DFT results

Calculations on Al₄CO₄ (aluminium tetraoxycarbide) (Cmc2₁) ((001)-plane biaxial strain: +1%) with DFT (PBEsol) yield a static permittivity of 6.4. In experiments on Ba2LaSbO6 (R-3), the static permittivity is 15.8 (polycrystal, resonant modes of a filled microwave cavity). With DFT (r2SCAN), we obtain for Ba₂LaSbO₆ (Fm3̄m) a static permittivity of 36.8. Experiment gives Ga2S3 (γ, F-43m) at ambient pressure a static permittivity of 7.5 (298 K, infrared reflectivity). Calculations on monoclinic Ga2S3 (Cc) (at 8 GPa) with DFT (r2SCAN) yield a static permittivity of 9.6. With DFT (r2SCAN), we obtain for ordered CuZn₀.₅Cd₀.₅VO₄ (C2/m) ((001) plane strained biaxially by +4.5%, remaining dimensions unchanged) a static permittivity of 28.7. With r²SCAN+D4, we obtain for ordered Mg₀.₅Cd₀.₅S (P4̄m2) a static permittivity of 7.4. Experiment gives unstrained ZnSe (zincblende, F-43m) a static permittivity of 9.2. With DFT (r2SCAN), we obtain for ZnSe (zinc monoselenide) (R3m) (with the lattice vectors of ZnS) a static permittivity of 7.9. Calculations on BeAl₂Te₃Se (P1) (under uniaxial strain of +3% in the [100] direction) with DFT (r2SCAN) yield a static permittivity of 9.0. Calculations on NaBrF₂ (P6₃/mmc) (under uniaxial strain of -1.5% in the [0001] direction) with DFT (r2SCAN) yield a static permittivity of 6.2. Calculations on hexagonal triberyllium dinitride with DFT (r2SCAN) yield a static permittivity of 17.7. Calculations on MgBeGe₂As₄ (I4̄) with DFT (PBEsol) (remark: doubtful) yield a static permittivity of 15.4. Calculations on LiTaIrAl (F4̄3m) ((001) plane strained biaxially by +4.5%, remaining dimensions unchanged) with r²SCAN+D3(BJ) yield a static permittivity of 36.0. With DFT (PBEsol), we obtain for ordered Sc₀.₅Ga₀.₂₅Al₀.₂₅N (P3m1) a static permittivity of 12.0.